Within HSE06+D3(BJ), HfZr2S2Te4 (space group Cm) (-2.4% biaxial strain in the (001) plane) is found to have a calculated band gap of 0.00 eV. Within HSE06 hybrid DFT, Mo10B4AsP (space group I422) is found to have a calculated band gap of 0.00 eV. Within HSE06 hybrid DFT, Cs2SrSnGeTe4 (space group Cm) is found to have a calculated band gap of 1.19 eV. CrHgO2 (space group R-3m) (spiral magnetic structure, 90° turn angle) was studied in DFT-LDA, where its calculated band gap equals 0.00 eV. RbNCO (space group R3m) (constrained to the KNCO lattice) was studied in DD-RSH-CAM, where its calculated band gap equals 8.79 eV. HfW4Si3C8 (space group P3m1) (+3% biaxial strain in (0001), no Poisson relaxation) was studied in HSE06 hybrid DFT, where its calculated band gap equals 0.00 eV. Within r2SCAN meta-GGA, Sr3MoO6 (space group C2/m) is found to have a calculated band gap of 2.57 eV. When unstrained Ca3SiO (Imma) is measured, the band gap is 0.87 eV (powder, diffuse reflectance). Ca3SiO (space group Imma) (uniaxial strain ε = +1% along [010]) was studied in HSE06 hybrid DFT, where its calculated band gap equals 0.57 eV. PbHfS3 (space group R-3) (sheared by +0.75% between the [11-20] and [0001] axes) was studied in HSE06 hybrid DFT, where its calculated band gap equals 1.83 eV. LiHg2TlTe4 (space group C2) was studied in r2SCAN meta-GGA, where its calculated band gap equals 0.40 eV. Within HSE06 hybrid DFT, Lu5FeAg4 (space group P4/mmm) (constrained to the Sc5FeAg4 lattice) is found to have a calculated band gap of 0.00 eV. Within r2SCAN meta-GGA, Sc8Fe3RuPd4 (space group I4/mmm) (under uniaxial strain of +1% in the [001] direction, other dimensions fixed) is found to have a calculated band gap of 0.00 eV.